Q: What does r2SCAN+rVV10 give for La-doped layered hexagonal GaN (8.33% of cation sites, layers held flat) (Ga44La4N48 SQS supercell, one configuration, coherent with wurtzite (0001) at +1% biaxial strain) (remark: not checked against measurements)?
A: The a-axis lattice parameter is 3.281 Å and the lattice constant c is 5.157 Å.

Task: estimate the LDA result for Mg-Hf co-doped wurtzite GaN with 12.5% Mg and 12.5% Hf on the cation sites (unstressed, disorder represented by a single Ga36Mg6Hf6N48 quasirandom cell) (remark: not checked against measurements).
Answer: a-axis lattice parameter 3.230 Å and lattice constant c 5.157 Å

Task: estimate the r2SCAN+rVV10 result for TiO2 rutile with mixed substitutional and interstitial Be doping (1 Ti-site Be and 1 Be_i per 16 f.u.) (minimum-energy configuration among those sampled, fully optimized, C2/m symmetry, axes as in undistorted rutile, ordered a ≤ b) (remark: not checked against measurements; the rutile cell is partly reconstructed; the rutile cell can't hold a distortion that may lower it).
Answer: cell length a 4.559 Å, b lattice parameter 4.657 Å, lattice parameter c 2.932 Å and V per formula unit 31.13 Å3

Q: What does PBEsol give for zinc-blende-type GaN alloyed with Ca and Si at cation fractions of 4.17% and 4.17%, respectively (unstressed, disorder represented by a single Ga44Ca2Si2N48 quasirandom cell) (remark: not checked against measurements)?
A: The a-axis lattice parameter is 4.513 Å.

Q: What does r2SCAN give for Y3Os (Pnma) (lattice parameters ordered b > a > c)?
A: The a-axis length is 7.396 Å, the b-axis lattice constant is 9.104 Å and the lattice parameter c is 6.389 Å.

Q: What does HSE06 give for Zn-Ti co-doped wurtzite GaN with 25% Zn and 25% Ti on the cation sites (unstressed, disorder represented by a single Ga24Zn12Ti12N48 quasirandom cell) (remark: not checked against measurements)?
A: The a-axis lattice parameter is 3.233 Å and the lattice constant c is 5.190 Å.

Task: estimate the PBEsol result for layered h-AlN (constrained flat) with 18.8 cat.% Ca and charge-compensating nitrogen vacancies (6.25% of N sites) (unstressed, disorder represented by a single Al39Ca9N45 quasirandom cell) (remark: not checked against measurements).
Answer: a-axis lattice parameter 3.393 Å and lattice constant c 4.370 Å

Task: estimate the r2SCAN result for the polar Pca2₁ phase of Hf0.5Zr0.5O2 with 9.38 cat.% Ce (unstressed, disorder represented by a single Zr15Hf14Ce3O64 quasirandom cell).
Answer: a-axis lattice parameter 5.295 Å, unit-cell parameter b 5.092 Å and lattice constant c 5.123 Å

Q: What does r2SCAN+rVV10 give for Si-doped anatase TiO2 (1 Si replacing Ti per 8 f.u.) ((101) film at +2% biaxial strain, space group Cm, the ideal anatase cell's axes) (remark: not checked against measurements)?
A: The cell length a is 3.687 Å, the b lattice parameter is 3.806 Å, the lattice parameter c is 9.588 Å, the V per formula unit is 33.63 Å3 and the maximum lattice angle deviation from 90° is 1.5 degrees.

Task: estimate the r2SCAN result for wurtzite GaN containing 45.8 at.% scandium relative to total cations (unstressed, disorder represented by a single Ga26Sc22N48 quasirandom cell).
Answer: a-axis lattice parameter 3.356 Å and lattice constant c 5.187 Å

Task: estimate the RPBE result for GaAs (F-43m) (at a constant hydrostatic tensile stress of 2 GPa).
Answer: a-axis length 5.883 Å
As measured, GaAs (F-43m) at ambient pressure has a = 5.65 Å (300 K).

Q: What does PBEsol give for ε-TiH2?
A: The a-axis length is 3.169 Å and the lattice parameter c is 4.160 Å.
In the lab, it shows a = 3.2, c = 4.27 Å (80 K).